{"formula": "amorphous SiO2 with 4.1 F per nm²", "case": "ligand transfer F* + AlCl(CH3)2 → Cl* + AlF(CH3)2, which hands Cl to a top Si atom (originally bonded to 3 O and 1 F), 1.45 nm² cell", "xc": "transition-state theory on RPBE//r2SCAN+rVV10", "remark": "r2SCAN+rVV10 missed its lab check on barriers; a higher saddle may lie on the way; one patch of a glass that a learned potential made; the products lie above the transition state", "log10 of the rate of crossing the barrier in s⁻¹ (from the gas at 1 Torr, per free site, 150 °C)": -10.3, "log10 of the rate of crossing the barrier in s⁻¹ (from the gas at 1 Torr, per free site, 250 °C)": -8.4, "log10 of the rate of crossing the barrier in s⁻¹ (from the gas at 1 Torr, per free site, 350 °C)": -7.0}
{"formula": "lone Rh atom on unsupported monolayer 1H-MoS2 with one S vacancy on the upper face, under 4% in-plane biaxial tension", "case": "relaxed adsorption geometry, approach from above", "xc": "r2SCAN+rVV10", "Bader charge of Rh [e]": -0.17, "Hirshfeld moment of Rh [μB]": 0.68, "net spin moment [μB]": 1, "shortest Rh-Mo distance [Å]": 2.50}
{"formula": "gas-phase reaction CH2OH⁻ → HOCH + H⁻", "case": "parent molecule: hydroxymethyl radical", "xc": "ωB97M-V//ωB97X-D3(BJ)", "remark": "not checked against measurements; the ion is at best metastable", "dissociation energy at 0 K [eV]": 2.46}
{"formula": "amorphous InGaZnO4 quenched at 3 K/ps", "case": "O atom (bonded to 1 In, 2 Ga and 1 Zn; 3.57 Å from the defect) at an O vacancy (charge 0; the missing O was bonded to 1 In, 1 Ga and 2 Zn; nearest metals Zn at 1.4 Å, Zn at 1.7 Å, In at 2.3 Å, Ga at 2.7 Å and Ga at 3.1 Å)", "xc": "r2SCAN", "remark": "not checked against measurements; a learned potential made the glass; includes a lasting rearrangement of the glass; with the core hole its sign may differ", "initial-state O 1s binding-energy shift (relative to its element's mean in the defect-free film) [eV]": 0.49, "initial-state O 1s binding-energy shift (relative to the same atom without the defect) [eV]": 0.02}
{"formula": "the reaction Ru(chd)(CO)3* → Ru(CO)3* + chd* on Ru(0001) precovered with 10.1 H per nm²", "case": "1.59 nm² cell, chd: 1,3-cyclohexadiene", "xc": "harmonic transition-state theory on r2SCAN+rVV10//rev-vdW-DF2", "remark": "the same calculation in rev-vdW-DF2 missed its lab check on clean surfaces' barriers; the barrier may be too high, as the path starts above the reactants' lowest state; the search may have missed a lower arrangement of the layer; only an estimate, as no saddle converged; may be too fast, as any rise to the separated fragments isn't counted", "log10 of the forward rate constant in s⁻¹ (200 °C)": -2.0, "log10 of the forward rate constant in s⁻¹ (300 °C)": 0.8, "log10 of the forward rate constant in s⁻¹ (400 °C)": 2.8, "log10 of the reaction probability per collision from the gas (300 °C, if the layer doesn't block it)": 0.0}
{"formula": "the gas-phase dissociative ionization e⁻ + GeMe2(iPr) → GeMe(iPr)⁺ + CH3 + 2 e⁻", "xc": "ωB97M-V//ωB97X-D3(BJ)", "remark": "not checked against measurements", "thermochemical threshold energy at 0 K [eV]": 9.59}
{"formula": "gas-phase reaction PdMe2(tmeda) → PdMe(tmeda) + Me", "case": "tmeda: tetramethylethylenediamine", "xc": "ωB97M(2)//PBE0-D3(BJ)", "remark": "not checked against measurements", "bond dissociation enthalpy at 298 K [kJ/mol]": 271.3}
{"formula": "reaction MoH2Cp2* → MoH2(Cp)* + (Cp)* on Si-terminated tetragonal MoSi2(112)", "xc": "rev-vdW-DF2", "remark": "this method missed its lab check; DFT didn't follow the whole path", "activation barrier from the adsorbed reactant [eV]": 1.19, "energy of the transition state relative to the gas-phase reactant [eV]": -0.15}
{"formula": "reaction cyclo[C(CH2CH3)CH2CH2CHCH]* → EtCpH* + H* on Ru/Si-terminated CsCl-type RuSi(110)", "case": "EtCpH: 1-ethylcyclopentadiene", "xc": "RPBE//rev-vdW-DF2", "remark": "not checked against measurements", "reaction energy (each species adsorbed separately) [eV]": 0.10}
{"formula": "gas-phase dissociative electron attachment e⁻ + Ta(NtBu)(NEt2)3 → Ta(NtBu)(NEt2)2 + NEt2⁻", "xc": "PBE0-D3(BJ)//ωB97X-D3(BJ)", "remark": "not checked against measurements", "thermochemical threshold energy at 0 K [eV]": 3.28}
{"formula": "amorphous In-Ga-O with In:Ga = 1:5", "case": "Ga atom (bonded to 4 O; 3.71 Å from the defect) at interstitial H (charge +1; as a hydroxyl; nearest metals Ga at 2.4 Å, Ga at 2.5 Å, In at 2.7 Å, Ga at 2.8 Å and Ga at 3.0 Å)", "xc": "LAK on r2SCAN geometries", "remark": "such values missed their lab check; a learned potential made the glass", "quadrupole coupling C_Q of ⁷¹Ga [MHz]": -12.8}
{"formula": "amorphous Si3N4 with 4.3×10¹⁴ cm⁻² NH2 and 4.3×10¹⁴ cm⁻² NH", "case": "bis(ethylbenzene)molybdenum adsorbed, 1.16 nm² supercell", "xc": "rev-vdW-DF2//r2SCAN+rVV10", "remark": "not checked against measurements; a structure isn't fully relaxed; crowded by its periodic images; one patch of a glass that a learned potential made; the slab has a lower form", "molecular adsorption energy (negative if bound) [eV]": -0.89}
{"formula": "•N≡Ga3 center near the Si3N4 interface with polar GaN surfaces", "case": "0.9 Å into the GaN from interface 2, the N face, (000-1), of GaN against Si3N4, total charge 0, reaction: N-H → bare N + H on a nearby anion", "xc": "HISS", "remark": "one path at one site in one model; not checked against measurements", "forward barrier [eV]": 0.62, "reverse barrier [eV]": 0.46, "reaction energy (final less initial state) [eV]": 0.16}
{"formula": "Mo(110) (clean surface)", "case": "C atom (bonded to 2 H and 2 C; one of 2 alike) of intact adsorbed BuSH, surface coverage 0.89 nm⁻²", "xc": "r2SCAN ΔSCF on r2SCAN+rVV10 geometries", "remark": "its lab check passed, but had no case like this; at best metastable, as a reacted form is lower; the hole is probably overscreened in this small cell; a charge-transfer final state, so the main line may lie higher", "core-level C 1s binding energy (from the Fermi level, calibrated to one measured line) [eV]": 285.18}
{"formula": "IrSi", "sg": "Pnma", "case": "(201) surface, outer planes as cut: IrSi/IrSi/Ir/Si at depths of 0.0/1.0/1.2/1.6 Å, axes: 5.6 × 3.3 × 6.3 Å", "xc": "r2SCAN+rVV10//rev-vdW-DF2", "remark": "not checked against measurements", "work function [eV]": 5.04, "experiment": "IrSi (Pnma): work function 5.08 eV (photoemission in UHV)"}
{"formula": "F at an interstitial site in amorphous In-Ga-Zn oxide (In:Ga:Zn = 2:1:3 at. ratio)", "case": "site of a threefold-coordinated fluoride anion at charge -1, F bound to Zn at 1.95 and 1.96 Å and In at 2.60 Å, EF at the bottom of the conduction band, ½F2 reference", "xc": "DD-PBE0", "remark": "a learned potential made the glass; not checked against measurements; one site in one model", "formation energy (charge -1) [eV]": -3.24}
{"formula": "Ti(CH3CH(CH3)O)(CH3C(CH3)O) adsorbed on Si-terminated C54-TiSi2(111)", "xc": "rev-vdW-DF2", "shortest bond from adsorbate Ti to surface Si [Å]": 2.67, "shortest bond from adsorbate Ti to surface Ti [Å]": 3.11, "shortest bond from adsorbate C to surface Si [Å]": 2.02, "C-C bond length within the adsorbate [Å]": 1.52, "longest Ti-O bond length within the adsorbate [Å]": 1.81, "C-O bond length within the adsorbate [Å]": 1.42}
{"formula": "wurtzite AlN alloyed with Sr and Ti at 8.33% and 8.33% of the cation sites, respectively", "case": "cell and ions relaxed to zero stress, single Al40Sr4Ti4N48 SQS cell", "xc": "r2SCAN+rVV10", "mean Born effective charge of N (perpendicular to c) [e]": -2.65, "mean Born effective charge of N (along c) [e]": -2.81}
{"formula": "one Ag atom on free-standing monolayer h-BN with a four-atom hole (one B and its three neighbours)", "xc": "HSE06+rVV10 on r2SCAN+rVV10 geometries", "remark": "the same calculation in r2SCAN+rVV10 missed its lab check", "binding energy (at its deepest site, against the free atom, positive if bound) [eV]": 0.74, "energy relative to the free atom (at the transition state for passing through) [eV]": -0.66, "energy relative to an adatom on the pristine sheet (at its deepest site) [eV]": -0.56, "energy relative to an adatom on the pristine sheet (at the transition state for passing through) [eV]": -0.48}
{"formula": "gas-phase decomposition of the GaF2(NH2)⁻ anion to NH2⁻ and neutral GaF2", "xc": "ωB97M-V//ωB97X-D3(BJ)", "remark": "not checked against measurements", "dissociation energy at 0 K [eV]": 3.98}
{"formula": "monoclinic HfO2", "sg": "P21/c", "case": "Si on Hf's site next to Sn on Hf's site, charge -2", "xc": "r2SCAN", "remark": "such values missed their lab check, which had only other elements", "initial-state Hf 4f binding-energy shift from the perfect crystal (one atom 3.8 Å from the defect's centre) [eV]": -0.73, "initial-state Hf 4f binding-energy shift from the perfect crystal (one atom 4.8 Å from the defect's centre) [eV]": -0.74}
{"formula": "O_Se in free-standing monolayer 2H-WSe2", "xc": "HSE06", "most stable charge with Fermi level in mid gap [e]": 0.00, "only stable charge [e]": 0.00}
{"formula": "Cu(111) surface with an adatom", "case": "added Cu atom (originally bonded to 3 Cu) carrying 2 CH3COO, 1.37 nm² surface cell", "xc": "r2SCAN+rVV10", "Bader charge of the Cu atom [e]": 0.53, "total Bader charge of the ligands [e]": -1.37, "outward displacement of the Cu atom [Å]": 0.01, "length of the Cu atom's shortest bond to the surface [Å]": 2.39, "number of the Cu atom's remaining bonds to the surface": 3}
{"formula": "nickel monoaluminide", "sg": "Pm-3m", "case": "isolated 1.82 nm thick (110) slab, 9 atomic layers thick, top surface covered by an ordered oxygen overlayer at 8.6 atoms nm⁻², T = 300 K, current ∥ [001]", "xc": "RPBE on rescaled r2SCAN geometries", "remark": "not checked against measurements", "ballistic conductance per width [G₀/nm]": 19.4, "ballistic conductance per cross-sectional area [×10¹⁵ S/m²]": 0.811, "ratio to the bulk's ballistic conductance per area": 0.840, "ratio to the bulk's conductivity (at the same constant relaxation time)": 0.628, "ratio to the clean film's ballistic conductance (along the same crystal direction)": 0.836}
{"formula": "Si(100)-(2×1), with one OH and one H on each dimer, and every OH on the same side of the row", "case": "C atom (in C5H9N2, which has no bond to the surface; bonded to H and 2 N) of reacted 1,3-dimethylimidazol-2-ylidene (turned into C5H9N2 (with H from the slab, with no bond to the surface)), coverage 0.85 per nm²", "xc": "PBEsol ΔSCF on r2SCAN+rVV10 geometries", "remark": "other products may be lower; less sure, as electrons probably drifted into a level that the hole pulls down", "core-level C 1s binding energy (from the vacuum level of the adsorbate-free surface, calibrated to one measured line) [eV]": 291.87}
{"formula": "organosilicate glass (SiCOH) with two methyl groups to three Si (modelled as Si27C18O45H54)", "case": "reaction Si-CH3 + HBr → Si-Br + CH4 of one molecule with one Si-CH3 bond, at one 1.85 Å bond picked for a low product, with the attacked Si bonded to 3 O and 1 C, and the leaving C to 3 H and 1 Si at angles of 111°, 111° and 111° to the bond", "xc": "r2SCAN+rVV10", "remark": "barely checked against measurements; the glass is a bond-switching model; probably about 0.2 eV too low, to judge by coupled cluster on molecules", "transition-state energy (relative to the free gas and the empty glass) [eV]": 1.50, "activation barrier (from the molecule's lowest state beside the bond) [eV]": 1.61}
{"formula": "loss of H⁻ from SnH(OH)3 on gas-phase electron attachment to leave neutral Sn(OH)3", "xc": "CCSD(T)//ωB97X-D3(BJ)", "remark": "not checked against measurements", "thermochemical threshold energy at 0 K [eV]": 2.38}
{"formula": "copper dialuminide", "sg": "I4/mcm", "case": "Mg substitutional on Cu", "xc": "PBEsol on r2SCAN geometries", "remark": "not checked against measurements", "solution energy (against bulk Mg and bulk Cu) [eV]": 1.67}
{"formula": "gaseous Co(CO)(NO)(CNMe)", "case": "name: carbonyl(methyl isocyanide)(nitrosyl)cobalt", "xc": "r2SCAN-D4//ωB97X-D3(BJ)", "remark": "not checked against measurements; the double hybrid and the other functionals disagree", "adiabatic electron affinity [eV]": 1.50}
{"formula": "F-terminated bixbyite In2O3(111) (3.4 F nm⁻²)", "case": "reaction InCl3* → In vacancy + InCl3(g) at a top In atom (originally bonded to 3 O and 3 F), 1.78 nm² surface cell", "xc": "r2SCAN+rVV10", "remark": "not checked against measurements; a state may be metastable", "desorption energy of the etch product [eV]": 5.78}
{"formula": "tetragonal P42/nmc ZrO2 co-doped with V on 12.5% of cation sites and N on 6.25% of anion sites", "case": "cell and ions relaxed to zero stress, single Zr28V4O60N4 SQS cell", "xc": "r2SCAN+rVV10", "remark": "the tetragonal cell is distorted, and is tetragonal only on average", "effective coordination number of V": 4.1, "mean bond length of V [Å]": 1.805, "effective coordination number of Zr": 6.3, "mean bond length of Zr [Å]": 2.135, "effective coordination number of O": 3.0, "mean bond length of O [Å]": 2.095}
{"formula": "bare RuAl (110) substrate", "case": "surface Al atom (bonded to 6 Ru and 4 Al, and to I of the adsorbate; 0.1 Å below the adsorbate-free surface's top heavy atom; one of 2 alike) beside intact adsorbed SiI4, surface coverage 1.00 nm⁻²", "xc": "RPBE ΔSCF on r2SCAN+rVV10 geometries", "remark": "its lab check passed, but had no case like this; its calibration, in a metal, may not carry over; at best metastable, as a reacted form is lower", "core-level Al 2p3/2 binding energy (from the Fermi level, calibrated to one measured line) [eV]": 72.01}